With PBE+D4, we obtain for Be3CuO4 (Amm2) an electronic density of states near the Fermi level (within about 0.4 eV) of 0.272 states/eV per atom, a DOS spin polarization near EF of -56.93 % and a maximum site-projected spin moment of 0.575 Bohr magnetons.

Calculations on the (112̄0) facet of Ca₂N (No. 166) (8.9 Å film) with WC yield an electronic density of states near the Fermi level (within about 0.2 eV) of 0.349 states/eV per atom.

Calculations on BaPbZrNbO₆ (No. 139) with PBE yield an electronic density of states near the Fermi level (within about 0.4 eV) of 0.269 states/eV per atom.

With PBEsol, we obtain for HfTi5N6 (C2/m) an atomic volume of 10 Å³ per atom.

With rev-vdW-DF2, we obtain for Zr replacing Ta in TiTaC₂ (No. 166) (1 in 7) an electronic density of states near the Fermi level (within about 0.4 eV) of 0.282 states/eV per atom.

Calculations on Ti₂PtNiSi₂ (No. 11) with PBE yield an electronic density of states near the Fermi level (within about 0.4 eV) of 0.511 states/eV per atom.

With PBE, we obtain for the (110) facet of Heusler Ni₂MnSn (8.6 Å film) an electronic density of states near the Fermi level (within about 0.2 eV) of 0.653 states/eV per atom, a DOS spin polarization near EF of -30.63 % and a maximum site-projected spin moment of 3.864 Bohr magnetons.

With r²SCAN+D4, we obtain for Bi₃Se₄ (No. 166) (remark: doubtful) an electronic density of states near the Fermi level (within about 0.4 eV) of 0.339 states/eV per atom.

With HSE06, we obtain for weberite-type Na₂NiAlF₇ a magnetization M of 0.2 Bohr magnetons per atom. As measured, it has a saturation moment per atom of 0.00755 μB (spontaneous moment, extrapolated to 0 K, magnetisation).

With PBEsol, we obtain for La₂ScAlO₆ (No. 148) a low-frequency dielectric constant of 34.

Calculations on Sb replacing S in pyrite-type CdS₂ (No. 205) (1 in 16) with PBEsol yield an energy of substitution of 1.3 eV.

With PBEsol+D3(BJ), we obtain for a sheet of InS (P63/mmc) (1 layer) an ionisation energy of 6.3 eV.

Calculations on HfTi (No. 12) with PBE yield a crystallographic density Dx of 9.418 g/cm^3, a ⟨dNN⟩ of 2.975 angstrom, a unit-cell edge length a of 11.04 angstrom, a b lattice parameter of 3.101 angstrom, a c lattice constant of 5.286 angstrom and a ∠(a, c) of the conventional cell of 118.1 degrees.

Calculations on In4NSb3 (P-4m2) with PBEsol yield an electronic density of states near the Fermi level (within about 0.4 eV) of 0.218 states/eV per atom.

With PBE+D3(BJ), we obtain for a sheet of CdCl2 (R-3m) (1 layer) a calculated E_gap of 3.9 eV. As measured, bulk CdCl2 (R-3m) has a band gap of 6.4 eV (single crystal, near-normal-incidence reflectance).

Calculations on ZrN (No. 194) with r2SCAN yield an electronic density of states near the Fermi level (within about 0.4 eV) of 0.257 states/eV per atom.

Calculations on the (100) surface of In2O3 (C2/m) (6.4 Å film) with r²SCAN+D3(BJ) yield a conduction band minimum below the vacuum level of 5.3 eV. In the lab, In2O3 (Ia-3) shows an electron affinity of 4.5 eV.

Calculations on TlPbI₃ (No. 63) with revPBE yield a calculated E_gap of 2.2 eV. In the lab, TlPbI3 (Cmcm) shows a band gap of 2.3 eV (indirect).

Calculations on a neutral As-on-Sb antisite in Al2AsSb (R3m) (28-atom cell, from the pure elements) with SevenNet-0+D3(BJ) (machine-learned potential) yield a formation energy of -0.7 eV.

With HSE06@PBE, we obtain for the (112̄0) facet of BeZnSTe (No. 160) (5.9 Å film) a calculated minimum direct band gap of 2.228 eV.

Calculations on the (101̄0) facet of Mg₄PBr₅ (No. 189) (13.6 Å film) with r²SCAN+rVV10 (remark: doubtful: it includes the strain energy of another functional's geometry) yield a surface formation energy of 0.2 J m⁻².

With PBE, we obtain for the (10-10) surface of Zr3Ru3VSi2 (P-62m) (5.7 Å film) an electronic density of states near the Fermi level (within about 0.2 eV) of 1.099 states/eV per atom.

With PBEsol, we obtain for AgCu₂Sn (No. 59) an atomic volume of 15 Å³ per atom.

With PBEsol, we obtain for the (110) facet of AlCu (No. 123) (7.9 Å film) an electron work function of 4.6 eV.